DFT results

We ran PET-OMat-S (machine-learned potential) on cubic PbNbO₃ (Pm-3m) (remark: without LO-TO splitting) and found that its top optical phonon is 518 cm-1. When GaN (biaxially strained by -1.5% in the (0001) plane) is calculated with PBEsol (remark: without LO-TO splitting), the top optical phonon is 691 cm-1. When unstrained GaN (P63mc) is measured, the highest zone-centre phonon is 692 cm⁻¹ (300 K, inelastic x-ray scattering). We ran MACE-MPA-0 (machine-learned potential) on rhombohedral ordered Ga₀.₅Al₀.₅Sb₀.₅As₀.₅ (R3m) (remark: without LO-TO splitting) and found that its top optical phonon is 305 cm-1. We ran PBE on Si (remark: without LO-TO splitting) and found that its top optical phonon is 509 cm-1. When it is measured, the highest zone-centre phonon is 520.9 cm⁻¹ (Raman). When WMoPtSi3 (Amm2) is calculated with MACE-MPA-0 (machine-learned potential) (remark: without LO-TO splitting), the top optical phonon is 303 cm-1. When tetragonal ZrTaCN (P4/mmm) is calculated with MACE-MPA-0 (machine-learned potential) (remark: without LO-TO splitting), the top optical phonon is 517 cm-1. We ran GFN1-xTB (tight binding) on orthorhombic In₅GaN₆ (Pmm2) (remark: without LO-TO splitting) and found that its top optical phonon is 466 cm-1. When cubic Zr₃Ag (Pm-3m) (biaxially strained by -1% in the (001) plane) is calculated with AM05 (remark: without LO-TO splitting), the top optical phonon is 203 cm-1. When NbNiSi (F-43m) is calculated with revPBE (remark: without LO-TO splitting), the top optical phonon is 297 cm-1. When rhombohedral KLuS₂ (R-3m) (external pressure of 0.5 GPa) is calculated with PBE (remark: without LO-TO splitting), the top optical phonon is 277 cm-1. As measured, KLuS2 (R-3m) at ambient pressure has a highest zone-centre phonon of 287 cm⁻¹ (single crystal, 300 K, Raman). When monoclinic Cd₃Pb₂Se₄Te (Cm) is calculated with PET-OMat-S (machine-learned potential) (remark: without LO-TO splitting), the top optical phonon is 171 cm-1. We ran PET-OMat-S+D3(BJ) (machine-learned potential) on tetragonal ordered AlP₀.₂As₀.₈ (I-4) (remark: without LO-TO splitting) and found that its top optical phonon is 416 cm-1. When tetragonal AlCd₂ (I4/mmm) is calculated with PBE (remark: without LO-TO splitting), the top optical phonon is 244 cm-1. When orthorhombic PdReS₄ (Imma) is calculated with PET-OMat-S (machine-learned potential) (remark: without LO-TO splitting), the top optical phonon is 351 cm-1. We ran PBEsol on rock-salt NaBr (Fm-3m) (remark: without LO-TO splitting) and found that its top optical phonon is 137 cm-1. In experiments on NaBr (Fm-3m), the highest zone-centre phonon is 135 cm⁻¹ (film, far-infrared transmission). When hexagonal TiAl (P-6m2) (biaxially strained by -2% in the (0001) plane) is calculated with PBEsol (remark: without LO-TO splitting), the top optical phonon is 344 cm-1. When rhombohedral ordered In₀.₂₅Ga₀.₇₅Sb (R3m) is calculated with PBE (remark: without LO-TO splitting), the top optical phonon is 203 cm-1. We ran MACE-MPA-0 (machine-learned potential) on cubic AuAlCr₄S₈ (F-43m) (remark: without LO-TO splitting) and found that its top optical phonon is 375 cm-1. When a sheet of In2SeS is calculated with SevenNet-l3i5+D3(BJ) (machine-learned potential) (remark: without LO-TO splitting), the top optical phonon is 255 cm-1. When tetragonal SrNi₂As₂ (I4/mmm) is calculated with PBE (remark: without LO-TO splitting), the top optical phonon is 224 cm-1. When cubic ordered Sc₀.₂₅In₀.₇₅N (Pm-3m) (biaxially strained by -3% in the (001) plane) is calculated with MACE-MPA-0+D3(BJ) (machine-learned potential) (remark: without LO-TO splitting), the top optical phonon is 527 cm-1. When a sheet of InGaSSe (+1.5% biaxial strain in its plane) is calculated with SevenNet-0 (machine-learned potential) (remark: without LO-TO splitting), the top optical phonon is 258 cm-1. We ran MACE-MPA-0 (machine-learned potential) on CsCl-type HfOs (biaxially strained by -2% in the (111) plane) (remark: without LO-TO splitting) and found that its top optical phonon is 156 cm-1. When rock-salt PbSe (Fm-3m) is calculated with WC (remark: without LO-TO splitting), the top optical phonon is 52 cm-1. In experiments on PbSe (Fm-3m), the zone-centre TO phonon is 44 cm⁻¹ (NaCl type, 77 K).